Compound  Space group  System  Functional  Remark  Result  expt.
InMnP  P4/nmm  on the lattice of MgMnP  HSE06  doubtful  min. optical phonon freq. at Γ (imag. as negative) 87.57 cm-1  -
AlY2Si2  Immm  (001) biaxial strain, ε = -0.5%  HISS  -  min. optical phonon freq. at Γ (imag. as negative) 160.4 cm-1  -
La2AsS  P4/mmm  -  SevenNet-0 (machine-learned potential)  -  min. optical phonon freq. at Γ (imag. as negative) 61.84 cm-1  -
TiPtPd2  Cmcm  -  SevenNet-0 (machine-learned potential)  -  min. optical phonon freq. at Γ (imag. as negative) 52.39 cm-1  -
AlNbO4  Pnc2  -  PET-OMAD-S (machine-learned potential)  -  min. optical phonon freq. at Γ (imag. as negative) 135.2 cm-1; directionally averaged lattice thermal conductivity κL at room temperature 6.094 W m⁻¹ K⁻¹; average lattice thermal conductivity of the isotopically pure crystal at room temperature 6.096 W m⁻¹ K⁻¹  AlNbO4 (C2/m): thermal conductivity = 2 W/(m K) (polycrystal, 90.6% dense, 298 K, laser flash with DSC heat capacity)
BiTiS2  P-6m2  -  PBEsol  -  min. optical phonon freq. at Γ (imag. as negative) 39.83 cm-1  -
NbV2ZrN4  P4/mmm  -  SevenNet-0 (machine-learned potential)  not the ground state  min. optical phonon freq. at Γ (imag. as negative) -52.90 cm-1  -
MgLiTe2  Amm2  -  PET-MAD-S 1.6 (machine-learned potential)  -  min. optical phonon freq. at Γ (imag. as negative) 51.76 cm-1  -
SiGe  Amm2  applied [100]–[001] shear of +4.5%  Tersoff (force field)  -  min. optical phonon freq. at Γ (imag. as negative) 122.2 cm-1  -
Na3PSe4  Pmn2_1  -  HSE06  -  min. optical phonon freq. at Γ (imag. as negative) 23.24 cm-1  -
MoKLiSe4  I-4  -  PBEsol  -  min. optical phonon freq. at Γ (imag. as negative) -28.16 cm-1; relative permittivity εr (electronic contribution, averaged over directions) 4.221; n∞ (orientational average) 2.054  -
Sc4Se3SCl4  Fmm2  (001) biaxial strain, ε = +2%  r²SCAN+D3(BJ)  -  min. optical phonon freq. at Γ (imag. as negative) 83.55 cm-1  -
L12 TaIr3  Pm-3m  at 2 GPa  HSE12  -  min. optical phonon freq. at Γ (imag. as negative) 132.0 cm-1  -
GaIr2Zn  Fm-3m  -  N12  -  min. optical phonon freq. at Γ (imag. as negative) 136.8 cm-1  -
Ba2N  P4/nmm  on the lattice of Ba2O  optPBE-vdW  -  min. optical phonon freq. at Γ (imag. as negative) 34.78 cm-1  -
Fe3V  I4/mmm  -  PBEsol  doubtful  min. optical phonon freq. at Γ (imag. as negative) 175.5 cm-1  -